First-principles data

formula  space group  system  theory  result  observed
Li6BeO4  Pmmn  -  hybrid DFT (HSE06)  calculated smallest valence-to-conduction band separation at the same k-point 7.04 eV  -
alpha-Mo2HfO8  -  -  hybrid DFT (HSE06)  calculated smallest valence-to-conduction band separation at the same k-point 4.76 eV  -
BeB2ON2  Cmc21  -  DFT (r2SCAN)  calculated smallest valence-to-conduction band separation at the same k-point 6.87 eV  -
tetragonal KNa4Ca4As4O16F  I4/m, tetragonal  -  hybrid DFT (HSE06)  calculated smallest valence-to-conduction band separation at the same k-point 5.61 eV  -
tetragonal V2BiGdO8  I-4m2, tetragonal  -  hybrid DFT (HSE06)  calculated smallest valence-to-conduction band separation at the same k-point 4.48 eV  V2BiGdO8 (alloy, I41/amd): band gap = 2.6 eV (diffuse reflectance)
monoclinic GaSi3C3N  Pm, monoclinic  -  hybrid DFT (HSE06)  calculated smallest valence-to-conduction band separation at the same k-point 4.22 eV  -
tetragonal La2BaSe2F4  I4/mmm, tetragonal  -  DFT (r2SCAN)  calculated smallest valence-to-conduction band separation at the same k-point 1.91 eV  -
Ga2AlN3  P3m1  -  hybrid DFT (HSE06)  calculated smallest valence-to-conduction band separation at the same k-point 3.28 eV  Ga2AlN3 (alloy, P63mc): band gap = 4.09 eV (film, photoluminescence peak)
cubic perovskite BaSiO3  Pm-3m, cubic  -  r²SCAN0  calculated smallest valence-to-conduction band separation at the same k-point 4.70 eV; calculated electronic band gap Eg with SOC included 4.58 eV; theoretical density 6.65 g cm⁻³; decomposition energy ΔEd (compound minus competing phases) 541 meV/atom  BaSiO3 (P212121): density = 4.4 g/cm³
chalcopyrite MgGeSb2  -  -  hybrid DFT (HSE06)  calculated smallest valence-to-conduction band separation at the same k-point 0.93 eV  -
tetragonal ZnCd2HgSe4  I-42m, tetragonal  -  hybrid DFT (HSE06)  calculated smallest valence-to-conduction band separation at the same k-point 1.23 eV  -
triclinic Mo2NaO4  P-1, triclinic  spin-paired calculation  hybrid DFT (HSE06)  calculated smallest valence-to-conduction band separation at the same k-point 0.87 eV; theoretical density 5.44 g cm⁻³  -
triclinic ordered K0.5Na0.5P3  P1, triclinic  -  hybrid DFT (HSE06)  calculated smallest valence-to-conduction band separation at the same k-point 2.48 eV  -
Ti7Ta4O24  Pmmm  -  r²SCANh  calculated smallest valence-to-conduction band separation at the same k-point 2.94 eV; calculated electronic band gap Eg with SOC included 2.94 eV; theoretical density 6.20 g cm⁻³; decomposition energy ΔEd (compound minus competing phases) 63 meV/atom  -
orthorhombic AlMnTlO5  Pbam, orthorhombic  -  r²SCAN+U  calculated smallest valence-to-conduction band separation at the same k-point 1.43 eV  -
trigonal B21O24N5  P312, trigonal  -  hybrid DFT (HSE06)  calculated smallest valence-to-conduction band separation at the same k-point 6.43 eV; theoretical density 0.87 g cm⁻³; decomposition energy ΔEd (compound minus competing phases) 38 meV/atom  -